First-principles data

compound & symmetry & system & method & remark & result & experimental value \\
\hline
Pb4TeSe3 & Pm-3m & - & HSE06 & doubtful: it includes the strain energy of another functional's geometry & energy of mixing from PbSe and PbTe in the Fm-3m structure 25.89 meV/atom & - \\
antifluorite lithium oxide & - & -2% (001) biaxial strain & HSE06 & - & calculated band gap 6.70 eV & unstrained Li2O (Fm-3m): band gap = 8.0 eV \\
D022 NbPd3 & I4/mmm & - & PBE & - & energy of formation -0.43 eV/atom & - \\
Mo1 N2 Zr1 & P4/nmm & - & r2SCAN & - & volume 11.0 Å³/atom & - \\